Calculated properties

| crystal | symmetry | system | theory | remark | result | experimental value |
|---|---|---|---|---|---|---|
| chalcostibite CuSbS2 | Pnma | +1% uniaxial strain along [001] | PET-OMat-S (machine-learned potential) | - | mean atomic volume 21.3 Å³/atom | unstrained CuSbS2 (Pnma): volume 20.70 Å³/atom (diffraction) |
| RuAl2 | I4/mmm | -0.75% uniaxial strain along [110] | r²SCAN | - | strain-induced change in total energy 0.727 meV/atom; applied uniaxial stress (σ > 0 for tension) -2.308 GPa | - |
| rhombohedral RuLaSrBaO₆ | R3, no. 146 | - | GAM | not the ground state | formation energy per atom -2.05 eV atom⁻¹ | - |
| tetragonal VLaO₄ | I4₁/a, no. 88 | started as I41/a | PET-OMAD-S (machine-learned potential) | - | Debye temperature derived from elastic moduli 263.0 K | - |
| cubic SnTiCaBaO₆ | F-43m, no. 216 | - | r²SCAN | - | highest Γ-point phonon frequency of the simulation cell 816.2 cm-1 | - |
| rhombohedral Zn₃Hg₂S₄Se | R3m, no. 160 | - | PET-OMat-S (machine-learned potential) | - | B0 56 GPa | - |
| orthorhombic AlTiHf₂C₄ | Pmmm, no. 47 | - | r2SCAN+SOC | - | formation energy per atom -0.60 eV atom⁻¹ | - |
| trigonal In₄P₂AsSb | P3m1, no. 156 | at 2 GPa | r²SCAN | - | lowest zone-center optical phonon frequency (negative if imaginary) 29.33 cm-1 | - |